DFT results

compound & space group & case & measured & theory & remark & result \\
\hline
Zr3Si3N8 & R3 & -3% biaxial strain in the (0001) plane & - & LDA & - & conduction-band effective mass 1.26 m_e \\
LaP5 (lanthanum pentaphosphide) & P2_1/m & -1.5% biaxial strain in the (001) plane & - & PBEsol & doubtful: this method may have relaxed the cell to another structure than the given one & maximum first-shell bond length around lanthanum 3.202 angstrom; out-of-plane strain normal to (001) 0.689 % \\
SnSi2C3 & P3m1 & - & - & HSE06 & - & calculated E_g^dir 3.443 eV \\
BPS4 (boron thiophosphate) & I222 & +2.4% biaxial strain in the (001) plane & unstrained BPS4 (alloy, Ibam): band gap 3.3 eV (UV-vis-NIR spectroscopy) & HSE06@PBE & - & calculated E_g^dir 3.278 eV \\
NaAg4Br5 & C2/m & +1.6% biaxial strain in the (001) plane & - & WC & - & cell volume per atom 23 Å³/atom \\
SnCdO2 & - & sheet & - & WC & - & calculated E_g^dir 2.631 eV \\
GaAl2P2Sb & P3m1 & - & - & MACE-MPA-0 (machine-learned potential) & - & wavenumber of the lowest-lying optical phonon at the Brillouin zone centre (negative if imaginary) 60.08 cm^-1 \\
MgSiO3 & R32 & +2.4% uniaxial strain along [1-100], other dimensions held & - & PBEsol+D3 & - & conduction-band effective mass 0.35 m_e \\
NaMn7O7F & P3m1 & -0.8% uniaxial strain along [0001] & - & PBE & not the ground state & largest single-site spin moment (m_max) 4.009 μ_B; ΔE vs. the undeformed cell 0.164 meV atom⁻¹; applied uniaxial stress (σ > 0 for tension) -0.399 GPa \\
HfZrSe4 & - & sheet, +3% uniaxial strain along a shortest lattice vector & - & HSE06 & - & EA 4.9 eV \\
Mg2SnSiO6 & R3 & -1.5% uniaxial strain along [0001] & - & PBEsol & - & conduction-band effective mass 0.38 m_e \\
CoRhPdSn & F-43m & at 15 GPa & - & PBEsol & - & net spin moment 0.4 Bohr magnetons per atom \\
PtS2 & - & sheet & - & GFN1-xTB (tight binding) & - & calculated E_g^dir 1.569 eV \\
PtZrTiS6 & - & two-dimensional crystal, on the lattice of HfZrTiS6 & - & PBEsol & - & calculated E_g^dir 1.262 eV \\
SnSiGeAs4 & P2 & -0.5% biaxial strain in the (001) plane & - & LDA & - & calculated band-gap energy 0.0 eV \\
vacancy-ordered double perovskite cesium tellurium chloride & - & - & highest zone-centre phonon 289 cm⁻¹ (single crystal, Raman) & PBEsol & without LO-TO splitting & top zone-centre optical mode 278 cm^-1 \\
AuBiCl4 & Cmmm & at 3 GPa & - & PBE+D3(BJ) & - & cell volume per atom 26 Å³/atom \\
Ga4P3As & Amm2 & at 1.5 GPa & - & HSEsol & - & calculated E_g^dir 2.011 eV \\
Cd4S3Se & C2/m & -1% biaxial strain in the (001) plane & - & r²SCAN & - & cell length a 12.81 angstrom; lattice constant b 3.864 angstrom; unit cell dimension c 6.820 angstrom; ρ 6.242 g/cm³; mean nearest-neighbor separation 2.714 angstrom; minimum first-shell distance around Se 2.793 angstrom \\
In3PAs2 & P3m1 & - & In3PAs2 (alloy, F-43m): band gap 0.7 eV (0 K, transmission edge and photoluminescence) & HSEsol & - & calculated band-gap energy 0.5 eV \\
CuCl2 (copper(II) chloride) & P4/mmm & - & - & PBEsol+D3(BJ) & doubtful & density of states within about 0.2 eV of the Fermi energy 0.571 states/eV per atom \\
Ga2AsBi & R3m & - & - & PBE & - & ρ 6.157 g/cm³; mean nearest-neighbor separation 2.572 angstrom; cell length a 4.310 angstrom; unit cell dimension c 21.29 angstrom; average nearest-neighbor distance at the 4-coordinate Bi site 2.731 angstrom \\
NaCl-type yttrium antimonide & - & - & - & rev-vdW-DF2 & without LO-TO splitting & top zone-centre optical mode 162 cm^-1 \\
GeF2 (germanium difluoride) & Pnma & - & - & PBEsol & - & conduction-band effective mass 0.96 m_e \\
HfTa5N6 & P-31m & on the lattice of Ta5MoN6 & - & PBE & - & mean nearest-neighbor separation 2.225 angstrom; average nearest-neighbor distance at the 6-coordinate Hf site 2.251 angstrom \\
Hf4ZrW3C8 & Cm & - & - & PBEsol & - & minimum first-shell distance around W 2.132 angstrom; maximum first-shell bond length around tungsten 2.364 angstrom \\
Li2PdH4 & I4/mmm & +1.5% biaxial strain in the (001) plane & - & PBE & without LO-TO splitting & top zone-centre optical mode 1874 cm^-1 \\
α-KHF2 & I4/mcm & - & - & GW (G₀W₀@PBE) & - & calculated E_g^dir 11.23 eV \\
TaNbCo4 & F-43m & -2.4% uniaxial strain along [001], other dimensions held & - & PET-OMat-S (machine-learned potential) & - & ΔE vs. the undeformed cell 8.311 meV atom⁻¹; applied uniaxial stress (σ > 0 for tension) -9.009 GPa \\
Lu3VO7 & C222_1 & - & - & PBE+U & - & calculated E_g sampled on the k-grid (possibly larger than the full-zone gap, set to 0 when less than 0.1 eV) 1.59 eV \\
MgLaHg2 & Fm-3m & +2% uniaxial strain along [110] & - & PET-OMat-S (machine-learned potential) & - & cell volume per atom 26 Å³/atom \\
MoWS4 & P-6m2 & +2% biaxial strain in the (0001) plane & - & GFN1-xTB (tight binding) & doubtful: it relaxed to a cell whose proportions differ from the given one's by over 8%; without LO-TO splitting & top zone-centre optical mode 431 cm^-1 \\